1. bismuth gallium indium sulfide Bi2GaInS6 (P-6m2), ε_[0001] = +3%, uniaxial: PBEsol cell volume per atom 24.5 A^3/atom
2. Cd2SSe (P3m1): PBE cell volume per atom 27.7 A^3/atom
3. Ga2TeSe (R3m), at 3 GPa: PBEsol+D3(BJ) cell volume per atom 24.5 A^3/atom
4. zinc-blende InAs (F-43m), +1% uniaxial strain along [001]: PBE+D3 cell volume per atom 28.8 A^3/atom; vs experiment: unstrained InAs (F-43m): volume = 27.79 Å³/atom (diffraction)
5. antiperovskite GaCr3N: MACE-MPA-0 (machine-learned potential) cell volume per atom 11.2 A^3/atom
6. cobalt nickel silicide CoNiSi4 (R-3m), +3% (10-10) biaxial strain: GFN1-xTB (tight binding) cell volume per atom 14.6 A^3/atom
7. beta-quartz SiO2, -1.2% (0001) biaxial strain: non-SCC DFTB (tight binding) cell volume per atom 12.9 A^3/atom; vs experiment: unstrained SiO2 (P6222): volume = 13.23 Å³/atom (diffraction)
8. titanium nitride TiN, ε_[001] = +1.5%, uniaxial: r2SCAN cell volume per atom 9.6 A^3/atom; vs experiment: unstrained TiN (Fm-3m): volume = 9.49 Å³/atom (diffraction)
9. TaNbP2 (Cm): PBE cell volume per atom 16.0 A^3/atom
10. platinum sulfide PtS2 (P-3m1): rev-vdW-DF2 cell volume per atom 18.4 A^3/atom; vs experiment: volume = 18.26 Å³/atom (diffraction)
11. Li-Mg compound LiMg (P-6m2), +0.75% (10-10) biaxial strain: MEAM (force field) cell volume per atom 21.2 A^3/atom
12. tin germanide SnGe3 (R3m): r2SCAN cell volume per atom 25.8 A^3/atom
13. Ti3CN2 (C2/m): PET-OMAD-S (machine-learned potential) cell volume per atom 9.5 A^3/atom
14. AlGa3P3As (Cm), +3% (001) biaxial strain: PBE cell volume per atom 22.4 A^3/atom
15. SnSSe (P3m1), ordering with P3m1 symmetry, 10% of pairs unlike: rev-vdW-DF2 cell volume per atom 24.6 A^3/atom
16. B2 InRh: r2SCAN cell volume per atom 16.5 A^3/atom; vs experiment: volume = 16.32 Å³/atom (diffraction)